Computed values

crystal & symmetry & method & remark & heat of formation [eV per atom] & experiment \\
\hline
tetragonal Ca-Ag compound Ca$_5$Ag & P4/mmm & r2SCAN meta-GGA & - & -0.09 & - \\
Nb2WMo8 & C2/m & HSE06 hybrid DFT & doubtful: it includes the strain energy of another functional's geometry & -0.06 & - \\
SnSi2Ge6C & Cm & DFT (PBEsol) & - & 0.24 & - \\
PtPdNi2Si4 & Pm & MACE-MPA-0 (machine-learned potential) & - & -0.56 & - \\
tetragonal calcium platinum palladium phosphide (Ca$_2$Pt$_2$Pd$_2$P$_3$) & I$\bar{4}$m2 & BLYP & doubtful: it includes the strain energy of another functional's geometry & -0.91 & - \\
monoclinic yttrium indium selenide (Y$_7$In$_2$Se$_3$) & C2/m & r2SCAN meta-GGA & - & -1.13 & - \\
hexagonal Sr-Au-Ga compound SrAu$_2$Ga & P6$_3$/mmc & MS-PBEl & doubtful: it includes the strain energy of another functional's geometry & -0.63 & - \\
monoclinic ordered Y$_2$HfAs$_{2.5}$P$_{0.5}$ & Cm & DFT (PBEsol) & - & -1.43 & - \\
tetragonal barium titanium nickel arsenide (BaTiNiAs$_2$) & I$\bar{4}$m2 & PET-OMat-S (machine-learned potential) & - & -0.88 & - \\
trigonal ordered YPt$_2$In$_{0.5}$Al$_{0.5}$ & P$\bar{3}$m1 & OFR2 & doubtful: it includes the strain energy of another functional's geometry & -1.09 & - \\
tetragonal Sc$_5$Sb$_4$S & I4/mmm & r2SCAN+D3(BJ)-ATM+SOC & doubtful: it includes the strain energy of another functional's geometry & -1.32 & - \\
Bi2O2Se & C2/c & HSE06 hybrid DFT & - & -0.80 & Bi2O2Se (I4/mmm): formation enthalpy = -438 kJ/mol (give or take 0.035, at 298 K, from decomposition pressures) \\